Calculated properties

With HSE06+D3, we obtain for lead(II) oxide [P4/ncc] a computed VBM–CBM gap of 2.30 eV. Experimentally, PbO (tetragonal alpha-PbO, P4/nmm) has a band gap of 1.9 eV (optical measurement).

With an optimally tuned hybrid with spin-orbit coupling, we obtain for CsCuZrSe2S [Cmcm] a computed VBM–CBM gap of 1.50 eV.